Task: estimate the SevenNet-0 (machine-learned potential) result for beta-MoGe2 in I4/mmm (+0.8% uniaxial strain along [001]).
Answer: strain-induced change in total energy 0.546 meV atom⁻¹ and uniaxial tensile stress (negative in compression) 1.393 GPa

Task: estimate the DFT-r2SCAN result for ZrCoNiZn in F4̄3m, no. 216.
Answer: cell parameter a 6.018 Å, crystal density 8.359 g cm⁻³ and mean nearest-neighbour distance 2.606 Å

Q: What does DFT-r2SCAN give for CaV2O6 in C2/m (+0.5% uniaxial strain along [001]) (remark: doubtful: two programs disagree under PBEsol)?
A: The cell parameter a is 10.10 Å.
In the lab, CaV2O6 (C2/m) shows a = 10.049, b = 3.671, c = 7.033 Å (powder XRD, on the paper's own axes).

Q: What does CAM-B3LYP give for Ba₃GeO in Pm3̄m, no. 221?
A: The mean atomic volume is 31.8 Å3/atom.

Task: estimate the DFT-PBEsol result for WGeSi in I4mm.
Answer: bulk modulus K 211 GPa

Q: What does DFT-r2SCAN give for MgCdSi₂P₄ in I4̄, no. 82 (-1.2% isotropic strain within the (001) plane)?
A: The lowest ω_opt(Γ) (< 0 if imaginary) is 90.92 cm⁻¹.

Q: What does DFT-HSE06 give for Ba₂GeS₄ in P2₁/m, no. 11?
A: The computed bandgap is 3.56 eV.

Task: estimate the SevenNet-0 (machine-learned potential) result for Ti₄PdAg in Cmmm, no. 65 (remark: without LO-TO splitting).
Answer: highest-frequency Γ mode without LO–TO splitting 262 cm⁻¹